{"compound": "TlCdSbBr6", "space_group": "P312, #149", "system": "H_i^{0}, 27-atom cell", "method": "BLYP", "remark": "doubtful", "theoretical widest gap near the Fermi level [eV]": 1.417}
{"compound": "Cd3Hg2Se2Te3", "space_group": "Cm, #8", "method": "TPSSh", "theoretical widest gap near the Fermi level [eV]": 0.679, "theoretical gap between filled and empty levels [eV]": 0.679}
{"compound": "ZnSe", "system": "Sc_Zn, 1 in 16", "method": "r²SCAN+D3(BJ)", "theoretical widest gap near the Fermi level [eV]": 2.043, "theoretical gap between filled and empty levels [eV]": 0.000, "measured": "undoped ZnSe (F-43m): band gap = 2.67 eV (300 K, direct)"}
{"compound": "GaAl5P3As3", "space_group": "Pm, #6", "system": "H_i^{0}, 24-atom cell", "method": "r²SCAN+D3(BJ)", "theoretical widest gap near the Fermi level [eV]": 1.191, "theoretical gap between filled and empty levels [eV]": 0.000}
{"compound": "WSSe", "space_group": "Pmma, #51", "system": "v_Se^{0}, 24-atom cell", "method": "r²SCAN+rVV10", "theoretical widest gap near the Fermi level [eV]": 0.503, "theoretical gap between filled and empty levels [eV]": 0.503, "measured": "WSSe (P3m1): optical gap = 1.89 eV (film, 1 layer, 4 K, reflectance contrast and photoluminescence)"}
{"compound": "ilmenite-type CaSnO3", "method": "mBEEF", "theoretical widest gap near the Fermi level [eV]": 3.885, "theoretical gap between filled and empty levels [eV]": 3.885, "measured": "band gap = 4.4 eV (powder, optical absorption)"}
{"compound": "β-CaB2H8", "space_group": "P42/m, #84", "system": "Ba_Ca, 1 in 4", "method": "HSE06", "theoretical widest gap near the Fermi level [eV]": 6.581, "theoretical gap between filled and empty levels [eV]": 6.581}
{"compound": "Mg3Cd3S5Te", "space_group": "Cm, #8", "method": "DD-r²SCANH", "theoretical widest gap near the Fermi level [eV]": 2.864, "theoretical gap between filled and empty levels [eV]": 2.864}